First-principles data

B5 P4 Sb1 (Imm2)
functional: PET-OMAD-S (machine-learned potential)
average volume per atom: 12.6 Å3/atom

Mo1 Nb2 Zn1 (P4/mmm)
functional: BEEF-vdW
remark: without LO-TO splitting
highest-frequency Γ mode without LO–TO splitting: 246 cm^-1

Mo1 Ta4 Ti1 (C2/m), +1.5% uniaxial strain along [100], other dimensions held
functional: HSE06
calculated bandgap energy: 0.00 eV

Cl4 Cs1 Na2 Tl1 (P2/m)
functional: AK13
calculated direct band gap: 5.530 eV

C6 Ge1 Si3 (Cm)
functional: HSE06
remark: doubtful: the cell and its end members may not have kept one structure
enthalpy of mixing ΔH_mix from the C2/m end members Si2C3 and Ge2C3: 5.377 meV atom⁻¹

Ga2 Mg1 Te4 (I-4)
functional: r2SCAN
bulk modulus: 30 GPa

As4 Cd1 Mg1 Pb2 (I-4)
functional: HSEsol+SOC
calculated bandgap energy: 0.00 eV

Sc3 Se1 Te2 (P-3m1), -1.5% uniaxial strain along [0001]
functional: MACE-MPA-0 (machine-learned potential)
average volume per atom: 23.8 Å3/atom

Cd2 Ge1 P4 Sn1 (I-4)
functional: PBEsol
lowest zone-center optical phonon frequency (negative if imaginary): 57.92 cm^-1

Ba4 Li1 Zn1 (P4/mmm)
functional: vdW-DF-cx
DOS within ~0.2 eV of EF: 1.196 states/eV per atom

Al2 In1 P2 Sb1 (Cm), +2.4% uniaxial strain along [100]
functional: PET-OMat-S (machine-learned potential)
strain energy per atom: 4.588 meV atom⁻¹
axial stress under uniaxial loading (tensile positive): 2.429 GPa

F3 N1 O4 Sn3 (R3)
functional: rev-vdW-DF2
calculated bandgap energy: 1.96 eV

RbPbSbCl6 (P312)
functional: PBEsol
harmonic mean of the directional hole effective masses: 3.270 m_0
polycrystalline shear modulus in the Voigt-Reuss-Hill approximation: 3.89 GPa
VRH-averaged elastic modulus E: 10.51 GPa
C11: 23.28 GPa
C12: 16.24 GPa

Ta2Zr2CN (P3m1)
functional: WC
average volume per atom: 14.8 Å3/atom

α-yttrium dicarbide, +2% biaxial strain in the (001) plane
functional: rSCAN
average volume per atom: 14.4 Å3/atom
measured: unstrained YC2 (I4/mmm): volume 13.95 Å³/atom (diffraction)

TiNbMo3 (R3m)
functional: HSE06
remark: without LO-TO splitting
highest-frequency Γ mode without LO–TO splitting: 275 cm^-1